First-principles data

Crystal, Space group, System, observed, Method, Remark, Result
AgAl3, #187, "(11-20) face, thickness t = 7.2 Å", -, PET-MAD-S 1.6 (machine-learned potential), -, surface formation energy 1.03 J/m^2
ordered Sn0.5Ge0.5, -, "(100)-oriented slab, roughly 11 Å in thickness, outermost Sn sites occupied by Pb", -, DFT (PBE), -, calculated energy band gap 0.00 eV
iridium, -, "(110) face, thickness t = 4.1 Å", -, DFT (PBE), -, surface formation energy 2.89 J/m^2
antimony, -, "(0001)-oriented slab, roughly 15 Å in thickness, outermost Sb sites occupied by Ge", -, DFT (PBE), doubtful, electronic density of states near the Fermi level (within about 0.2 eV) 0.466 states/eV per atom
GeSc2Te4, #119, -, -, DFT (PBE), doubtful: it includes the strain energy of another functional's geometry, ΔEf -0.79 eV atom⁻¹
BaSeS3, #11, "(001) face, thickness t = 13.6 Å", -, PBEsol+D3(BJ), -, ionization potential 4.92 eV
AuPdZn2, Fm-3m, -, -, DFT-LDA, -, calculated energy band gap 0.00 eV
Fe2Ni3, R-3m, -, -, DFT (r2SCAN), doubtful: it includes the strain energy of another functional's geometry, ΔEf 0.01 eV atom⁻¹
HfZr2TaS8, -, "Y substitutional on Zr (site 1 of 2) in a sheet, 1 of 4 replaced", -, DFT (PBE), doubtful: it includes the strain energy of another functional's geometry, substitution energy -0.53 eV
TiAu2, #139, "(001) face, thickness t = 12.7 Å", -, DFT (PBEsol), -, net magnetization 0.10 Bohr magnetons per atom
ordered In0.5Ga0.5N, #156, "Zn substitutional on Ga, 1 of 9 replaced", -, DFT (PBE), -, substitution energy 2.00 eV
Li2La2In11Ga, Fmm2, -, -, DFT (r2SCAN), -, electronic density of states near the Fermi level (within about 0.4 eV) 0.434 states/eV per atom; mixing enthalpy with respect to P4/mmm LiLaIn6 and P4/mmm LiLaGa6 8.873 meV/atom
α-platinum dioxide, #186, "two-dimensional (2D) nanosheet, 2 ML", -, PBE+D3(BJ), -, avg. NN distance rNN 2.046 Å; vertical distance between the top and bottom atoms 6.185 Å; mean interlayer spacing ⟨d⟩ 4.287 Å
ordered Ga0.2Al0.8Sb, #44, "(100) face, thickness t = 4.4 Å", -, SCAN, -, ionization potential 5.28 eV
InGaAlN3, #156, -, -, DFT (PBE), -, Hill-averaged shear modulus GH 81.28 GPa; VRH Young's modulus 207.7 GPa; single-crystal elastic constant C11 280.4 GPa; single-crystal elastic constant C12 93.50 GPa; single-crystal elastic constant C13 78.25 GPa
Ca8Bi4SO, #65, -, -, MACE-MPA-0 (machine-learned potential), -, bulk modulus B 39 GPa
In3P2As, #156, "neutral missing As atom, calculated in a cell of 24 atoms", -, TPSS, "doubtful: the moment doesn't fit the electron count, so bands are partly filled on this k-mesh", total magnetization of the cell 0.516 Bohr magnetons; largest single-site spin moment (m_max) 0.051 Bohr magnetons
β-germanium nitride, -, "(0001) face, thickness t = 7.7 Å", -, DFT (PBEsol), -, EA 5.14 eV
MgZnGa4O8, #216, -, -, DFT (PBEsol), -, volume 10.6 Å³/atom
lead selenide, -, "(001)-oriented slab, roughly 9 Å in thickness, outermost Pb sites occupied by Ba", -, hybrid DFT (HSE06), -, ionization potential 4.08 eV
SnSb2Te4, R-3m, -, "a = 4.296, c = 41.542 Å (powder X-ray diffraction at room temperature)", r²SCAN+rVV10, -, lattice parameter a 4.338 Å; cell length c 42.18 Å
Ba4Mg2P3Cl3, #12, -, -, HSE06@PBE, -, calculated energy band gap 0.75 eV
ordered PbSe0.5Te0.5, #166, -, "PbSe0.5Te0.5 (alloy, Fm-3m): band gap = 0.3 eV (300 K, optical gap)", DFT (r2SCAN), -, calculated energy band gap 0.92 eV
tetragonal LaC2, I4/mmm, "N substituting for C, 1 in 16", -, DFT (r2SCAN), -, lattice parameter a 3.939 Å; cell length c 6.542 Å; d_avg (doped site to nearest atom) 1.275 Å; relative change in volume per atom -0.926 %